BaCuGe₂O₆ (space group P-4, tetragonal) was studied in r2SCAN meta-GGA, where its net spin moment equals 0.00 μB/atom. Within r2SCAN meta-GGA, NaCrGe₂O₆ pyroxene is found to have a mean atomic volume of 11.4 Å³/atom. In the lab, it shows a volume of 11.41 Å³/atom (295 K, diffraction). Within r2SCAN+rVV10, ReTcTe₄ (space group P-1, triclinic) is found to have a ΔEf of -0.21 eV atom⁻¹. Ba₂FeRhO₆ (space group R-3m, rhombohedral) was studied in r2SCAN meta-GGA, where its ρ equals 6.58 g/cm³, its decomposition energy ΔEd (compound minus competing phases) equals 0 meV atom⁻¹, its cohesive energy Ec equals 5.19 eV atom⁻¹ and its DOS at the Fermi level equals 0.33 per eV per atom.